Compound & Symmetry & Case & Method & Remark & Result & lab value \\
\hline
AgAlAs2P2 & C2 & at 1 GPa & PBEsol & - & maximum first-shell bond length around aluminum 2.529 angstrom; relative change in volume ΔV/V0 -1.736 % & - \\
AlCCrW & P63mc & - & r2SCAN & - & E_form -0.06 eV atom⁻¹ & - \\
TaPbSe2 & P-6m2 & - & PBE+SOC & - & DOS near EF (about ±0.2 eV) 0.431 states/eV per atom; average Fermi velocity 4.698 10⁵ m/s & - \\
double perovskite La2MgO6Ti & - & +1.5% shear strain between [010] and [100] & LDA & - & calculated Eg^dir 3.372 eV & - \\
ordered Hf0.5Zr0.5Se2 & - & atomically thin sheet, +2.4% biaxial strain in its plane & PBEsol & - & EA 5.07 eV & - \\
VAlO3 & R-3 & - & PBE & - & calculated bandgap 0.00 eV & - \\
AlMoN2 & P-3m1 & on the lattice of CrMoN2 & PBEsol & without LO-TO splitting & maximum zone-center phonon frequency (no LO-TO splitting) 739 cm⁻¹ & - \\
CaO6PbSn2 & P4/mmm & - & PBEsol & - & average electron effective mass 0.24 m0 & - \\
Fe6Ge6Zr & P6/mmm & - & PBEsol & - & net magnetic moment μ 0.84 Bohr magnetons per atom & - \\
Al3As2N & P3m1 & - & RPBE & - & calculated bandgap 0.00 eV & - \\
C54 TiSi2 & Fddd & -1% uniaxial strain along [010] & LDA & - & volume 13.4 Å^3/atom & unstrained TiSi2 (Fddd): volume 14.14 Å³/atom (diffraction) \\
Mg4N8Si2SnZr & P1 & - & PBE & - & average electron effective mass 0.36 m0 & - \\